Simulation summary

Calculations on InHf2O (space group R3m, rhombohedral) with HSE06 yield an average volume per atom of 16.8 A^3/atom. With PBEsol, we obtain for Sn3Si11 (space group R3m, rhombohedral) an average volume per atom of 22.8 A^3/atom. Calculations on CaIn4Sb2 (space group C2/m) with HSE06 yield an average volume per atom of 27.5 A^3/atom. With LDA, we obtain for Ga2SbN2As (space group P3m1) an average volume per atom of 16.7 A^3/atom. With PBEsol, we obtain for Ag2CsCl2I (space group P21/m, monoclinic) an average volume per atom of 31.7 A^3/atom. Calculations on ZnCd2CaTe4 (space group R3m, rhombohedral) with SCAN+rVV10 yield an average volume per atom of 34.8 A^3/atom. When SO2 (Aea2) at ambient pressure is measured, the volume is 18.45 Å³/atom (143 K, diffraction). With PET-MAD-S 1.6+D3(BJ) (machine-learned potential), we obtain for SO2 (sulfur(IV) oxide) (space group P1, triclinic) (P = 2 GPa) an average volume per atom of 15.6 A^3/atom. Calculations on GaScAg2SSe3 (space group P1, triclinic) with PBEsol yield an average volume per atom of 24.5 A^3/atom.